Computed values

As measured, unstrained CsBr (CsCl type, Pm-3m) has a band gap of 7.3 eV (mostly low-temperature values). With TPSS, we obtain for the cesium bromide CsBr (space group Pm-3m) (at the lattice parameters of TlBr) a calculated energy band gap of 4.6 eV.
Calculations on the tin hafnium sulfide Sn2HfS6 (space group P-3m1) ((0001) in-plane biaxial strain of -3%) with GLLB-SC yield a calculated energy band gap of 1.8 eV.
Calculations on Mg4SSeTe2 (space group Pm) with r2SCAN+rVV10 yield a calculated energy band gap of 2.4 eV.
Calculations on the lanthanum yttrium aluminum oxide LaYAl2O6 (space group I-42m) (P = 3 GPa) with SCAN yield a calculated energy band gap of 4.2 eV.
With r2SCAN, we obtain for Al2ZrO5 (space group Cmcm) (+3% biaxial strain in the (001) plane, other dimensions held) a calculated energy band gap of 5.2 eV.
Calculations on the potassium tantalum sulfide KTaS3 (space group R3m) (P = 2 GPa) with r2SCAN yield a calculated energy band gap of 0.6 eV.
Measurements on TiO2 (P42/mnm) find a band gap of 3.0 eV (rutile). With LDA, we obtain for rutile TiO2 (space group P42/mnm) a calculated energy band gap of 1.8 eV.
Calculations on Mo2S2SeTe (space group P3m1) ((0001) in-plane biaxial strain of +1.5%) with HSE06@PBE yield a calculated energy band gap of 0.9 eV.
Calculations on BiFeO2S (space group P4mm) (uniaxial [110] strain of +1.5%) with PBE yield a calculated energy band gap of 0.8 eV.
Calculations on Ge4S2SeTe (space group Pm) (+3% biaxial strain in the (001) plane, other dimensions held) with HSE06@PBE yield a calculated energy band gap of 1.2 eV.
In experiments on unstrained InTe (tetragonal TlSe-type, I4/mcm), the band gap is 0.4 eV (77 K, scanning tunnelling spectroscopy). Calculations on the indium telluride InTe (space group C2/m) ((001) in-plane biaxial strain of -4.5%) with LDA (remark: doubtful: the gap is so narrow that the bands may be crossed or inverted) yield a calculated energy band gap of 0.1 eV.
Experiment gives HgS (P3121) a band gap of 2.1 eV (red form). Calculations on rock-salt HgS (space group Fm-3m) with HSE06 yield a calculated energy band gap of 0.0 eV.
Calculations on the lead zirconium hafnium oxide Pb2ZrHfO6 (space group P4/mmm) with mBJ yield a calculated energy band gap of 3.5 eV.
With revPBE, we obtain for the gallium aluminum tin oxide Ga2Al2SnO8 (space group C2/m) (uniaxial [001] strain of +1%) a calculated energy band gap of 2.2 eV.
Calculations on ordered In0.5Ga0.5Te (space group I222) with PBEsol (remark: doubtful: the gap is so narrow that the bands may be crossed or inverted) yield a calculated energy band gap of 0.1 eV.
Calculations on ordered Sn0.5Ge0.5O (space group P4/nmm) (+1.6% (001) biaxial strain, out-of-plane dimension fixed) with HSE06@PBE yield a calculated energy band gap of 1.8 eV.
Calculations on the lead titanium nitride PbTiN2 (space group P4/nmm) ((100) in-plane biaxial strain of -3.6%) with r2SCAN yield a calculated energy band gap of 0.2 eV.
With PBEsol0, we obtain for LuNbO4 (space group P-4m2) a calculated energy band gap of 3.7 eV.
Calculations on Ga2AlBN2As2 (space group P3m1) with RPBE+D3 yield a calculated energy band gap of 0.0 eV.
Calculations on SrBaHf2O6 (space group P4/mmm) with HSE06 yield a calculated energy band gap of 5.2 eV.
As measured, unstrained LiGaS2 (Pna21) has a band gap of 4.15 eV. With GW (G₀W₀@PBE), we obtain for LiGaS2 (space group P-3m1) (+1.5% biaxial strain in the (0001) plane) a calculated energy band gap of 2.5 eV.
When SiC (R3m) is measured, the band gap is 3.02 eV (15R, 0 K). Calculations on 15R-SiC with PBEsol yield a calculated energy band gap of 0.0 eV.
When Si0.5Ge0.5 (alloy, amorphous) is measured, the optical gap is 1.45 eV (film, hydrogenated a-Si,Ge:H, about 50 at.% Ge, glow discharge, Tauc plot). With rSCAN, we obtain for SiGe (space group R-3m) (-0.5% biaxial strain in the (11-20) plane) a calculated energy band gap of 0.6 eV.
Calculations on the lutetium titanium aluminum oxide LuTiAl2O6 (space group P4/mmm) with PBE yield a calculated energy band gap of 0.0 eV.